Calculated properties

MACE-MPA-0 (machine-learned potential) gives ordered HgS0.5Se0.25Te0.25 (P3m1) (ordered, space group P3m1, 20% unlike pairs) a volume of 31 Å³/atom.
PBEsol predicts that Li2SbNbO6 (R-3) has a volume of 11 Å³/atom.
PBEsol gives Li2CrF6 (P42/mnm) (+0.5% uniaxial strain along [001]) a volume of 10 Å³/atom. When unstrained Li2CrF6 (P21/c) is measured, the volume is 10.38 Å³/atom (diffraction).
PBE+U gives InV2O4 (I4_1/amd) a volume of 12 Å³/atom.
PET-MAD-S 1.6 (machine-learned potential) gives InAu3 (P-3m1) (remark: doubtful: it relaxed to a cell whose proportions differ from the given one's by over 8%) a volume of 19 Å³/atom. Experimentally, InAu3 (Pmmn) has a volume of 17.98 Å³/atom (diffraction).
PBE predicts that InAlPSb (Pmm2) has a volume of 28 Å³/atom.
rSCAN gives ordered Al0.5Ga0.5P (P-4m2) a volume of 21 Å³/atom.
LAK predicts that CrB-type RhTh has a volume of 24 Å³/atom.
r2SCAN gives rock salt InAs (Fm-3m) a volume of 23 Å³/atom. In experiments on InAs (F-43m), the volume is 27.79 Å³/atom (diffraction).
PET-OMAD-S (machine-learned potential) gives ordered Hg0.5Zn0.5S0.5Se0.5 (R3m) a volume of 24 Å³/atom.
r2SCAN+D4 gives Ga2PAs (P3m1) a volume of 21 Å³/atom.
PET-OMat-S (machine-learned potential) gives AlB2-type VB2 (P6/mmm) a volume of 8 Å³/atom. As measured, it has a volume of 7.82 Å³/atom (diffraction).